First-principles data

compound; space group; system; method; bulk modulus [GPa]; observed
Zr2CuSe4; Fd-3m, cubic; -; GFN1-xTB (tight binding); 70; -
Al5P4As; I-4, tetragonal; -; GFN1-xTB (tight binding); 70; -
wurtzite ZnTe; -; -; LDA; 55; ZnTe (F-43m): bulk modulus 51 GPa
chalcopyrite ZnSiAs2; I-42d, tetragonal; on the lattice of ZnGeAs2; PBEsol; 60; -
Mg3Pb3S4Se2; Cm; -; SevenNet-l3i5 (machine-learned potential); 48; -
bct Sn; I4/mmm, tetragonal; -; LDA; 56; bulk modulus 56.65 GPa (body-centered tetragonal, high-pressure phase, extrapolated to zero pressure, diamond anvil XRD)
WMoIr2Co4; Amm2, orthorhombic; -; PET-OMat-S (machine-learned potential); 267; -
rutile TiO2; P42/mnm, tetragonal; -; PBE; 207; bulk modulus 217.1 GPa (rutile, isotropic polycrystalline average)
CSi3O8; C2; -; MACE-MPA-0+D3(BJ) (machine-learned potential); 37; -
In4P3Sb; Amm2, orthorhombic; -; SevenNet-0 (machine-learned potential); 45; -
Ti2MoCN2; Imm2, orthorhombic; -; PET-MAD-S 1.6 (machine-learned potential); 266; -
Ge2OF5; C2/m, monoclinic; -; SevenNet-0 (machine-learned potential); 64; -
Ge3Si2C; Cm, monoclinic; -; PET-OMAD-S (machine-learned potential); 79; -
LiPtCu; Imma; -; PBEsol; 123; -
Fe6CoPt; P4/mmm, tetragonal; -; EAM (force field); 210; -
InAlN2; P3m1; -; PBEsol; 162; -
GaIn5N6; P-6m2, hexagonal; -; PET-OMat-S (machine-learned potential); 127; -
MgCd3ZnTe5; Cm, monoclinic; -; SevenNet-l3i5 (machine-learned potential); 36; -
Cs2NaAlCl6; Fm-3m, cubic; -; PBEsol; 24; -
SiC; P-6m2, hexagonal; -; GFN1-xTB (tight binding); 198; SiC (phase not stated): bulk modulus 224 GPa
zinc-blende GaP; F-43m, cubic; -; LDA; 90; bulk modulus 88.3 GPa
ScTaFeCo; P4mm, tetragonal; -; PET-OMat-S (machine-learned potential); 143; -
Sn2Pb3Si3; P3m1; -; MACE-MPA-0 (machine-learned potential); 44; -
Ga3P2Sb; P3m1, trigonal; on the lattice of In3P2Sb; PET-OMAD-S (machine-learned potential); 20; -
HfZr3O8; C222; -; MACE-MPA-0 (machine-learned potential); 156; -
SnBi2Se4; Cccm, orthorhombic; -; GFN1-xTB (tight binding); 80; -
ScInO3; R3c; -; PBEsol; 175; -
GaBAsSb; R3m, rhombohedral; -; MACE-MPA-0 (machine-learned potential); 57; -
In2GaAlSb4; Pmm2, orthorhombic; -; PET-MAD-S 1.6 (machine-learned potential); 45; -
zinc-blende ZnO; -; -; PET-OMat-S+D3(BJ) (machine-learned potential); 135; ZnO (wurtzite, P63mc): bulk modulus 142.6 GPa
Ga3As2P; P3m1, trigonal; -; PBEsol; 74; -
CdHg2Se3; P3m1, trigonal; -; PBE; 43; -